First-principles data

a learned potential, harmonic, on a structure that the potential relaxed and DFT didn't gives CsSeO3 (space group P21/m, No. 11) a frequency of the softest zone-centre optic mode with a machine-learning interatomic potential (negative when imaginary) of -46 cm⁻¹, a MLIP highest zone-center phonon frequency without the non-analytical correction of 940 cm⁻¹, a phonon ω_min over cell-doubling q (ML potential, < 0 if imaginary) of -55 cm⁻¹, a largest imaginary phonon frequency from a machine-learning potential (given as negative, 0 if none) of -55 cm⁻¹ and a MLIP maximum phonon frequency of 964 cm⁻¹.
r2SCAN predicts that ScFeMnO4 (space group P-4m2, No. 115) has an E_form of -2.52 eV atom⁻¹.
HSE06 predicts that 1T-MnLi2O2 has an E_form of -1.89 eV atom⁻¹.
PBE linear response, mean field predicts that MnCo2Ge (space group Fm-3m, No. 225) (transition: Curie) has a linear-response mean-field estimate of the Curie point of 1254 K.
r2SCAN+rVV10 gives CaKAs (space group F-43m, No. 216) a net magnetic moment μ of 0.00 μ_B/atom.
r2SCAN+rVV10 predicts that CdBi2S4 (space group C2/m, No. 12) (gap: own, wavelength: 589, thickness: 500) has a computed blueshift of the optical absorption onset from the electronic band gap of 0.35 eV, a computed Kane parameter E_p for the transition across the lowest direct bandgap of 0.69 eV, an index of refraction n for 589 nm light of 4.18 and a double refraction for 589 nm light of 0.380.
HSE06 predicts that W2Ba4LiN7 (space group P2/c, No. 13) has a computed E_g^dir of 3.08 eV.
r2SCAN predicts that TaIrSn (space group F-43m) has a computed band gap E_g of 1.17 eV. As measured, it has an optical gap of 2.4 eV (diffuse reflectance).
PBEsol, Reuss's bound at 300 K gives SrHfB2O6 (space group R-3, No. 148) a Reuss-averaged bulk modulus at 300 K (PBEsol) of 97 GPa.
r2SCAN gives Mg2NBr (space group P-3m1) a density of 3.07 g/cm3, an energy above the convex hull of competing phases of 164 meV per atom and a cohesive energy per atom of 3.44 eV atom⁻¹.
PBE predicts that zirconyl fluoride (space group Imma, No. 74) has a net magnetic moment μ of 0.00 μ_B/atom.
AFQMC on cohesion (against r2SCAN) predicts that γ-lithium aluminate has an AFQMC correction to the cohesive energy of 0.02 eV atom⁻¹.